Calculated properties

compound & space group & system & observed & theory & volume [Å³/atom] \\
\hline
trigonal tellurium & - & ε_[1$\bar{1}$00] = -1.5%, uniaxial & unstrained Te (P3121): volume 34.00 Å³/atom (diffraction) & PBEsol+D4 & 30.6 \\
HfZr$_2$Ge$_2$O$_{10}$ & R$\bar{3}$m, no. 166 & - & - & GGA-PBE & 10.5 \\
In$_4$AlAs$_5$ & R3m, no. 160 & - & - & LDA & 26.7 \\
NbSi$_5$C$_3$Ge$_3$ & P3m1, no. 156 & (0001) in-plane biaxial strain of +1.2% & - & GFN1-xTB (tight binding) & 16.8 \\
Al$_4$HfZrC$_5$ & R3m, no. 160 & (0001) in-plane biaxial strain of +2.4% & - & GGA-PBEsol & 12.2 \\
hexagonal lanthanum(III) oxide & - & - & La2O3 (Ia-3): volume 18.62 Å³/atom (diffraction) & LDA & 15.6 \\
Ti$_3$Nb$_3$Al$_2$C$_4$ & P3m1, no. 156 & ε_[11$\bar{2}$0] = +2%, uniaxial & - & PET-MAD-S 1.6 (machine-learned potential) & 13.1 \\
AgInSSe & I2$_1$2$_1$2$_1$, no. 24 & - & - & GGA-PBE & 27.0 \\
Mg3ZnO4 & Pm-3m & at 10 GPa & - & rigid-ion Morse (force field) & 8.9 \\
In2Al2SbAs2P & Pmm2 & - & - & PET-OMat-S (machine-learned potential) & 27.1 \\
HfSnO$_4$ & I4$_1$md, no. 109 & pressure: 15 GPa & - & MACE-MPA-0 (machine-learned potential) & 11.9 \\
paraelectric lithium metaniobate & - & - & volume 10.29 Å³/atom (diffraction) & GGA-PBE & 11.0 \\
CoMgAl4O8 & F-43m & - & - & GGA-PBEsol & 9.5 \\
ErGa$_2$ & P6/mmm, no. 191 & - & volume 20.26 Å³/atom (diffraction) & GGA-PBEsol & 19.4 \\
NaPSeTe & P3m1, no. 156 & - & - & rSCAN & 31.7 \\
B$_2$AlSb$_3$ & P3m1, no. 156 & - & - & PET-MAD-S 1.6 (machine-learned potential) & 21.5 \\
In2Ga2PSbAs2 & C2 & at 2 GPa & - & PBE+D3 & 26.0 \\
wurtzite cuprous iodide & - & ε_[0001] = +1%, uniaxial & unstrained CuI (P63mc): volume 28.51 Å³/atom (diffraction) & PET-OMat-S (machine-learned potential) & 27.9 \\
SnPbO3 & Pm-3m & - & SnPbO3 (Fd-3m): volume 15.39 Å³/atom (diffraction) & GGA-PBEsol & 15.0 \\
Zr$_2$N$_2$O & P1, no. 1 & ε_[001] = -4.5%, uniaxial & - & CHGNet 0.3.0 (machine-learned potential) & 12.9 \\
InGa3Se3S & P3m1 & at 3 GPa & - & r²SCAN+D3(BJ) & 23.0 \\
InAl$_5$Sb$_6$ & Pmm2, no. 25 & - & - & GGA-PBEsol & 30.0 \\
WMoSeTe$_3$ & P3m1, no. 156 & - & - & rev-vdW-DF2 & 24.1 \\
TlCu$_4$Se$_3$ & P4/mmm, no. 123 & ε_[001] = -1%, uniaxial & - & GGA-PBEsol & 18.5 \\
YAgV$_2$O$_6$ & Pmn2$_1$, no. 31 & - & - & PBE+U & 11.3 \\
HgZnTe$_2$ & P$\bar{4}$m2, no. 115 & ε_[110] = -1.5%, uniaxial & - & PBE+D4 & 31.8 \\
InNa$_3$Se$_2$ & Pmmm, no. 47 & pressure: 2 GPa & - & PET-OMAD-S (machine-learned potential) & 28.8 \\
Nb$_4$AsP$_3$ & Cc, no. 9 & 50% unlike-species pairs, Cc ordering & - & GGA-PBEsol & 15.9 \\
Bi$_7$Sb & R3m, no. 160 & ε_[0001] = +1%, uniaxial & - & MACE-MPA-0 (machine-learned potential) & 36.6 \\
BiSbTe$_3$ & P2/m, no. 10 & - & - & PBE+D3(BJ) & 32.6 \\
PbGe$_7$ & Pmm2, no. 25 & - & - & GFN1-xTB (tight binding) & 26.2 \\
TiCoNiAl & P4mm, no. 99 & - & - & GGA-PBE & 12.7 \\